DFT results

EAM (force field) gives L10 NiPt [P4/mmm] a volume of 12.6 Å³/atom.
DFT-PBEsol predicts that Ge2Nb4GaSiSb4 [No. 121] has a volume of 18.5 Å³/atom.
r2SCANh predicts that SiAsH [No. 160] (fixed SiPH cell) has a calculated smallest direct gap of 3.779 eV.
DFT-PBEsol gives SnAs2O6F2 [No. 164] (remark: doubtful) a hole mass (harmonic mean over directions) of 1.930 m_e.
r2SCAN+D3(BJ) predicts that MgLaScCd [No. 216] (uniaxial [100] strain of +2%, laterally clamped) has a density of states within about 0.2 eV of the Fermi level of 1.118 states/eV per atom, a mean Fermi velocity of 2.614 10⁵ m/s, an energy relative to the unstrained cell of 2.987 meV/atom and a uniaxial stress, positive in tension of 1.824 GPa.
PBE0 gives ZrSSe [No. 156] (under 1.5 GPa pressure) a calculated smallest direct gap of 2.638 eV.
DFT-PBEsol gives FeCo4Ga3 [P4/mmm] a bulk modulus of 203 GPa.
DFT-HSE06 predicts that LaPtGe2Si [No. 107] has a bulk modulus of 115 GPa.
PET-OMAD-S (machine-learned potential) gives CaScS2 [No. 194] a shear modulus (Hill average) of 46.11 GPa, a Young's modulus (Hill average) of 116.3 GPa, an elastic constant C11 of 131.4 GPa, an elastic constant C12 of 47.82 GPa, an elastic constant C13 of 58.03 GPa and an elastic constant C33 of 142.8 GPa.
AM05 gives Na2SnZrSe2S2 [No. 10] a volume of 23.2 Å³/atom.
vdW-DF2 predicts that Zn2Cd3SSe4 [No. 44] has a calculated smallest direct gap of 0.408 eV.
r2SCAN+rVV10 gives K2In2PbSn [No. 99] a volume of 33.3 Å³/atom.
PET-OMat-S (machine-learned potential) gives delafossite RhPdO2 (-3% [11-20] uniaxial strain) (remark: without LO-TO splitting) a top optical phonon of 638 cm-1. Experimentally, unstrained RhPdO2 (delafossite, R-3m) has a highest zone-centre phonon of 664 cm⁻¹ (A1g, highest of Raman-active modes only, Raman scattering).
rVV10 gives β-V2O5 ((001) biaxial strain, ε = -1.2%) a calculated smallest direct gap of 1.739 eV. Experimentally, unstrained V2O5 (Pmmn) has a smallest direct gap of 2.3 eV (powder, diffuse reflectance).
MS2 predicts that NaBi2 [Fd-3m] (remark: doubtful: it includes the strain energy of another functional's geometry) has an energy of formation of -0.13 eV/atom.
DFT-HSE06 gives Mg2Y3Sc [P4/mmm] a bulk modulus of 43 GPa.
DFT-r2SCAN predicts that ZnScZr2 [No. 99] (fixed MgScZr2 cell) has a resistivity times mean free path, ρλ (in the basal plane) of 13.45 10⁻¹⁶ Ω m² and a resistivity times mean free path, ρλ (along c) of 36.42 10⁻¹⁶ Ω m².
Stillinger-Weber (force field) predicts that zinc-blende ZnSe [F-43m] (at 2 GPa) (remark: without LO-TO splitting) has a top optical phonon of 347 cm-1. In experiments on ZnSe (zinc blende, F-43m) at ambient pressure, the highest zone-centre phonon is 205 cm⁻¹ (powder, 300 K, Raman scattering).
DFT (LDA) gives HgHfCl6 [No. 148] a calculated smallest direct gap of 2.037 eV.
DFT-PBEsol gives RbIr2As2 [No. 139] a volume of 22.1 Å³/atom.
PET-OMAD-S (machine-learned potential) gives Be2SnGeBi2As2 [C2] a bulk modulus of 54 GPa.
RPA@r2SCAN predicts that Ir3In [No. 221] has an energy of formation of 0.05 eV/atom.
HSE06+D3(BJ) gives TiPtSe4 [No. 164] a volume of 20.3 Å³/atom.
r2SCAN+SOC gives Ba4Hg [No. 87] a density of states within about 0.2 eV of the Fermi level of 1.158 states/eV per atom.